rhombohedral Zr2PdAl3 (R-3m, rhombohedral), +1.5% uniaxial strain along [1-100]
functional: optB88-vdW
volume per atom: 18 Å³/atom

AuSiAs (R3m)
functional: r²SCAN
volume per atom: 23 Å³/atom

rhombohedral ZnSnAs2 (R3m, rhombohedral)
functional: MS-PBEl
volume per atom: 26 Å³/atom
expt.: ZnSnAs2 (I-42d): volume = 25.04 Å³/atom (diffraction)

orthorhombic Ti2Sn (Cmmm, orthorhombic)
functional: r²SCAN+rVV10
volume per atom: 18 Å³/atom
expt.: Ti2Sn (P63/mmc): volume = 17.81 Å³/atom (diffraction)

Hf4V2CN (P-3m1)
functional: GGA-PBEsol
volume per atom: 15 Å³/atom

Cd2GeO4 (I-42m)
functional: r²SCAN+D3(BJ)-ATM
volume per atom: 16 Å³/atom
expt.: Cd2GeO4 (Pnma): volume = 13.54 Å³/atom (diffraction)

AgSnSb (F-43m)
functional: r²SCAN
volume per atom: 26 Å³/atom

hexagonal RbScO2 (P63/mmc, hexagonal), -2% uniaxial strain along [1-100]
functional: PET-OMAD-S (machine-learned potential)
volume per atom: 14 Å³/atom
expt.: unstrained RbScO2 (P63/mmc): volume = 14.63 Å³/atom (diffraction)

tetragonal Mg3BN3 (P4/mmm, tetragonal), +1.6% biaxial strain in the (001) plane
functional: GGA-PBEsol
volume per atom: 11 Å³/atom
expt.: unstrained Mg3BN3 (P63/mmc): volume = 12.46 Å³/atom (diffraction)

A15 Nb3Rh, +0.75% biaxial strain in the (001) plane
functional: r²SCAN-L
volume per atom: 17 Å³/atom
expt.: unstrained Nb3Rh (Pm-3n): volume = 16.73 Å³/atom (diffraction)

rhombohedral ZnIn2TiO6 (R3, rhombohedral)
functional: r²SCAN
volume per atom: 12 Å³/atom

orthorhombic TaTiSi2 (Amm2, orthorhombic)
functional: rev-vdW-DF2
volume per atom: 15 Å³/atom

rhombohedral Cs2Na2CdP2 (R-3m, rhombohedral)
functional: r²SCAN
volume per atom: 36 Å³/atom

orthorhombic BaScZn4 (Pmmm, orthorhombic)
functional: LDA
volume per atom: 20 Å³/atom

tetragonal HfRh2Cu (P4/mmm, tetragonal)
functional: HSE12
volume per atom: 15 Å³/atom

zincblende CdSe, -2.4% uniaxial strain along [111]
functional: Stillinger-Weber (force field)
volume per atom: 27 Å³/atom
expt.: unstrained CdSe (P63mc): volume = 28.05 Å³/atom (diffraction)